DFT results

RbAgF4 (space group No. 12) by HSE06 → calculated direct band gap 4.14 eV
CaICl (space group No. 164) by r²SCAN → ρ_calc 3.16 g/cm3, energy above the convex hull of competing phases 33 meV/atom, E_coh per atom 3.82 eV/atom
TmRh3B (space group No. 221) by PBE → ΔE_f -0.82 eV/atom
LaOsI (space group P-3m1), compare: mixture by PBE → DFT-PBE atomic volume 34.77 Å³/atom, PBE formation energy -0.804 eV/atom
Sr4N2IBr (space group No. 166) by HSE06 → calculated direct band gap 2.88 eV
Ti5Hg2C3 (space group R-3m) by r²SCAN → B_0 153 GPa
Li6TaNbS8 (space group No. 216) by r²SCAN → ρ_calc 2.13 g/cm3, energy above the convex hull of competing phases 52 meV/atom, E_coh per atom 4.29 eV/atom
La2Zr3SnSi3 (space group No. 4) by r²SCAN → G-modulus 58 GPa, Young's modulus 144 GPa
LiCu2SbS4 (space group No. 82) by HSE06 → net magnetization 0.00 μ_B/atom
TiNiP (space group No. 62) by PBE → ΔE_f -1.09 eV/atom
SbSeI (space group No. 62) by r²SCAN → mean atomic volume 36.0 Å³/atom [lab value: volume = 31.15 Å³/atom (diffraction)]
BaIrP (space group No. 198) by r²SCAN → ρ_calc 8.71 g/cm3, energy above the convex hull of competing phases 19 meV/atom, E_coh per atom 5.27 eV/atom, density of states at the Fermi energy 0.28 per eV per atom
NiMnS2 (space group P-3m1) by r²SCAN → largest site-resolved magnetic moment 4.16 μB, magnetisation μ_0M 0.57 T
Li2BeS2 (space group Ibam) by r²SCAN+rVV10 → mean atomic volume 14.6 Å³/atom
Li3Mn(CN2)N (space group No. 129) by r²SCAN → largest site-resolved magnetic moment 3.44 μB, magnetisation μ_0M 0.00 T, energy gain of the FM state over the most stable alternative spin configuration -917 meV per magnetic atom
Tl3SbTe4 (space group No. 217) by r²SCAN+rVV10 → G-modulus 4 GPa, Young's modulus 11 GPa
UO2F2 (space group No. 166) by r²SCAN+rVV10 → ΔE_f -3.47 eV/atom [lab value: formation enthalpy = -1653.5 kJ/mol (single crystal, 298.15 K, solution calorimetry)]
LuMgPt2 (space group No. 225) by r²SCAN → calculated band gap E_g 0.00 eV
orthorhombic BiCrO3, transition: Néel by r²SCAN linear response → molecular-field Néel point from a linear-response calculation 164 K, Curie-Weiss temperature from linear response -169 K, linear-response magnon bandwidth W 31 meV, spin-wave velocity (linear response) 11.0 km/s [lab value: BiCrO3 (C2/c): Curie-Weiss temperature = -351 K (fitted between 250 and 400 K, from the magnetic susceptibility, on a polycrystal)]
CsLa2I5 (space group No. 140) by HSE06+D3 → calculated direct band gap 0.80 eV, ρ_calc 5.86 g/cm3, energy above the convex hull of competing phases 34 meV/atom
MgH5S3O11F3 (space group No. 1) by DD-r²SCANH → calculated band gap E_g 11.06 eV
EuRhCuP2 (space group No. 129) by r²SCAN → mean atomic volume 16.8 Å³/atom
CdBi2 (space group I4122) by r²SCAN → ρ_calc 8.39 g/cm3, E_coh per atom 1.84 eV/atom, density of states at the Fermi energy 0.07 per eV per atom
VP4 (space group No. 15) by r²SCAN → net magnetization 0.00 μ_B/atom